DFT results

Si31Cl (R3m) by r2SCAN meta-GGA (remark: doubtful: the moment doesn't fit the electron count, so bands are partly filled on this k-mesh) -> largest atomic spin magnetic moment 0.050 Bohr magnetons
Rb2VF2Br4 (I4/mmm), (101) surface, 11.6 Å film by PBEsol+SOC -> largest atomic spin magnetic moment 0.956 Bohr magnetons, maximum absolute site-resolved orbital moment m_orb 0.061 Bohr magnetons
YFeF6 (Fm-3m, no. 225) by TASK -> largest atomic spin magnetic moment 4.410 Bohr magnetons
Nb2VSe4 (C2/m), (010) surface, 6.9 Å film by HSE06 hybrid DFT (remark: not the ground state) -> largest atomic spin magnetic moment 2.548 Bohr magnetons
La3FeO6 (Cmc21, no. 36) by MS2 (remark: doubtful: the moment doesn't fit the electron count, so bands are partly filled on this k-mesh) -> largest atomic spin magnetic moment 1.872 Bohr magnetons
copper(II) metavanadate (CuV2O6) (P-1, no. 2) by HSE06 hybrid DFT -> largest atomic spin magnetic moment 0.753 Bohr magnetons [observed: ordered moment = 0.72 μB (triclinic, for Cu, 0 K, powder neutron diffraction with NMR extrapolation)]
UCrO4 (P21/c, no. 14) by MS-PBEl -> largest atomic spin magnetic moment 2.793 Bohr magnetons
W3FeS4 (P-1, no. 2) by r2SCAN meta-GGA -> largest atomic spin magnetic moment 3.335 Bohr magnetons
Rb2NiF4 (I4/mmm, no. 139) by AM05 -> largest atomic spin magnetic moment 1.498 Bohr magnetons
CsYMnBr6 (11-20) surface (P312, no. 149), d_slab = 7.0 Å by DFT-LDA -> largest atomic spin magnetic moment 4.245 Bohr magnetons
iron(II) diphosphate (Fe2P2O7), (010)-oriented slab, thickness: approx. 12 Å by HISS -> largest atomic spin magnetic moment 3.590 Bohr magnetons
Eu3GaO6 (Cmc21, no. 36) by BEEF-vdW -> largest atomic spin magnetic moment 6.070 Bohr magnetons